Computed values

crystal & symmetry & case & method & remark & result & experimental value \\
\hline
In3GaS4 & P3m1 & on the lattice of In3GaSe4 & revPBE+D3(BJ) & - & theoretical E$_g$ 0.59 eV & - \\
TaVSe5 & I4mm & at 6 GPa & r²SCAN & - & density of electronic states g(E) within roughly 0.2 eV on either side of the Fermi level 0.539 states/eV per atom & - \\
TiS$_2$ (titanium(IV) sulfide) & I-42d & pressure: 1 GPa & GFN1-xTB (tight binding) & doubtful: it relaxed to a cell whose proportions differ from the given one's by over 8% & theoretical E$_g$ (direct) 1.347 eV & - \\
Zn2AsI & R3m & - & PBEsol & - & E$_{form}$ -0.29 eV atom⁻¹ & - \\
Al$_2$CuAg & Cm & - & EAM (force field) & doubtful: it relaxed to a cell whose proportions differ from the given one's by over 8% & G$_H$ 38.59 GPa; polycrystalline Young's modulus (Hill) 104.6 GPa; ν (Hill average) 0.355; longitudinal wave speed c$_L$ in a polycrystal 5.369 km s⁻¹; transverse sound velocity v$_t$ of the polycrystalline aggregate 2.544 km s⁻¹; elastic Debye temperature θ$_D$ 340.4 K & - \\
GeZn$_2$O$_3$ & P3m1 & - & optB86b-vdW & doubtful: it includes the strain energy of another functional's geometry & E$_{form}$ -1.31 eV atom⁻¹ & - \\
YBiO$_2$Te & I4mm & - & HSE06@PBE & - & theoretical E$_g$ (direct) 2.264 eV & - \\
NbMoAl10 & R-3 & -3% uniaxial strain along [0001] & LDA & - & density of electronic states g(E) within roughly 0.4 eV on either side of the Fermi level 0.205 states/eV per atom & - \\
InSc$_4$N$_5$ & I4/mmm & +2% axial strain in the [110] direction & PBE & - & theoretical E$_g$ 0.19 eV & - \\
Si$_6$Ge$_3$CSn$_2$ & Cm & (001)-plane biaxial strain: -2.25%, cell clamped out of plane & PBE & - & density of electronic states g(E) within roughly 0.4 eV on either side of the Fermi level 0.136 states/eV per atom; strain energy 12.35 meV/atom; avg. in-plane stress (+ = tension) -4.102 GPa & - \\
Ti & Im-3m & - & r2SCAN+rVV10 & - & density of electronic states g(E) within roughly 0.2 eV on either side of the Fermi level 1.257 states/eV per atom; Fermi velocity averaged over the Fermi surface 3.461 10⁵ m/s; spin polarization ratio near the Fermi energy 9.64 %; G$_H$ 10.96 GPa; polycrystalline Young's modulus (Hill) 31.75 GPa; single-crystal elastic constant C11 140.1 GPa & shear modulus 15.3 GPa (β (bcc), 1273 K, average computed from measured single-crystal constants); Ti (alpha, P63/mmc): Young's modulus 105 GPa (polycrystal) \\
delafossite copper scandium oxide & R-3m & pressure: 6 GPa & SevenNet-0 (machine-learned potential) & - & volume per atom 12.4 Å³/atom & CuScO2 (R-3m) at ambient pressure: volume 12.75 Å³/atom (diffraction) \\
Li2BiNbO6 & R3 & - & PBE & doubtful & directional harmonic mean hole mass ⟨1/m$_h$*⟩⁻¹ 2.187 mₑ & - \\
Y2Re4SiGeC2 & Amm2 & +2.4% biaxial strain in the (001) plane, other dimensions held & SevenNet-0 (machine-learned potential) & - & strain energy 20.87 meV/atom; avg. in-plane stress (+ = tension) 8.329 GPa & - \\
GaHgTe$_2$ & R-3m & lattice parameters set to InGaTe$_2$ values & RPBE & - & Fermi velocity averaged over the Fermi surface 11.10 10⁵ m/s & - \\
SnHfSe$_2$Te$_2$ & - & two-dimensional (2D) nanosheet, in-plane strain: -1%, biaxial & PBEsol & doubtful & work function Φ 5.25 eV & - \\